{"formula": "RhCuIn₂", "sg": "P4/mmm", "xc": "GGA-PBEsol", "bulk modulus B [GPa]": 132}
{"formula": "wulfenite (lead(II) molybdate)", "xc": "GGA-PBEsol", "bulk modulus B [GPa]": 75, "lab value": "bulk modulus 64 GPa (scheelite, single crystal, single-crystal x-ray diffraction up to 4 GPa)"}
{"formula": "TiW₂", "sg": "P-3m1", "xc": "GGA-PBEsol", "bulk modulus B [GPa]": 243}
{"formula": "zinc-blende cadmium(II) sulfide", "xc": "PBE+D3(BJ)", "bulk modulus B [GPa]": 59, "lab value": "CdS (P63mc): bulk modulus 59 GPa"}
{"formula": "B2 IrAl", "xc": "PET-OMAD-S (machine-learned potential)", "bulk modulus B [GPa]": 227}
{"formula": "D022 tantalum trialuminide", "xc": "PET-OMAD-S (machine-learned potential)", "bulk modulus B [GPa]": 125}
{"formula": "MgZn₂Se₃", "sg": "I-4m2", "xc": "GGA-PBEsol", "bulk modulus B [GPa]": 59}
{"formula": "Ti₂TaRu₃", "sg": "P4/mmm", "xc": "r²SCAN", "bulk modulus B [GPa]": 240}
{"formula": "3R-tungsten disulphide", "sg": "R3m", "xc": "rev-vdW-DF2", "bulk modulus B [GPa]": 59, "lab value": "WS2 (P63/mmc): bulk modulus 61 GPa"}
{"formula": "bromargyrite (silver(I) bromide)", "case": "P = 6 GPa", "xc": "PET-OMAD-S (machine-learned potential)", "bulk modulus B [GPa]": 79, "lab value": "AgBr (Fm-3m) at ambient pressure: bulk modulus 40.8 GPa (single crystal, 298 K, from single-crystal elastic constants)"}
{"formula": "wurtzite mercuric selenide", "xc": "PET-OMAD-S (machine-learned potential)", "bulk modulus B [GPa]": 49, "lab value": "HgSe (zincblende, F-43m): bulk modulus 50 GPa"}
{"formula": "SrAlGeH", "sg": "P3m1", "xc": "GGA-PBEsol", "bulk modulus B [GPa]": 52}
{"formula": "B1 lanthanum monotelluride", "xc": "LDA", "bulk modulus B [GPa]": 66, "lab value": "bulk modulus 55 GPa"}
{"formula": "boron nitride (BN)", "sg": "F-43m", "case": "+3.6% [001] uniaxial strain", "xc": "GGA-PBEsol", "bulk modulus B [GPa]": 353, "lab value": "BN (F-43m): bulk modulus 377 GPa (synchrotron powder diffraction in a diamond anvil cell to 66 GPa)"}
{"formula": "Ti2TaWN2", "sg": "P4mm", "xc": "GGA-PBEsol", "bulk modulus B [GPa]": 239}
{"formula": "TiSiC₂", "sg": "P3m1", "xc": "PET-OMAD-S (machine-learned potential)", "bulk modulus B [GPa]": 180}
{"formula": "L21 HfNi₂Ga", "xc": "GGA-PBEsol", "bulk modulus B [GPa]": 179}
{"formula": "WAlN2", "sg": "P3m1", "xc": "GGA-PBEsol", "bulk modulus B [GPa]": 253}
{"formula": "diamond cubic silicon", "case": "P = 2 GPa", "xc": "GGA-PBEsol", "bulk modulus B [GPa]": 102, "lab value": "Si (Fd-3m) at ambient pressure: bulk modulus 98 GPa (isothermal)"}
{"formula": "CaAl2Se4", "sg": "I-4", "xc": "PET-OMAD-S (machine-learned potential)", "bulk modulus B [GPa]": 27}
{"formula": "α-zirconium", "sg": "P6₃/mmc", "case": "P = 4.5 GPa", "xc": "PET-OMAD-S (machine-learned potential)", "bulk modulus B [GPa]": 102, "lab value": "Zr (hcp (alpha), P63/mmc) at ambient pressure: bulk modulus 92 GPa (300 K, XRD P-V-T data)"}
{"formula": "W₂IrPt", "sg": "Pmm2", "xc": "r²SCAN", "bulk modulus B [GPa]": 341}
{"formula": "SnSi₅", "sg": "I-4m2", "xc": "GGA-PBE", "bulk modulus B [GPa]": 76}
{"formula": "B4 zinc(II) oxide", "case": "+0.5% (0001) biaxial strain", "xc": "GGA-PBEsol", "bulk modulus B [GPa]": 144, "lab value": "ZnO (wurtzite (B4), P63mc): bulk modulus 136 GPa (powder, 300 K, high-pressure XRD)"}